crystal, space group, case, theory, remark, calculated E_gap [eV], observed
Pt1 Se4 Ta1, "P2/m, No. 10", -, LDA (VWN), -, 0.0, -
ZrSe2, -, "sheet, +6% uniaxial strain in its plane, at right angles to a shortest lattice vector, other dimensions held", r²SCAN, -, 0.8, -
Al1 Ga1 O3, "Cm, No. 8", -, HSE06@PBE, -, 5.1, "Al1 Ga1 O3 (alloy, R-3c): band gap = 6.45 eV (film, XPS energy-loss onset)"
Pb6OSe5, C2/m, -, LDA, doubtful: the gap is so narrow that the bands may be crossed or inverted, 0.1, -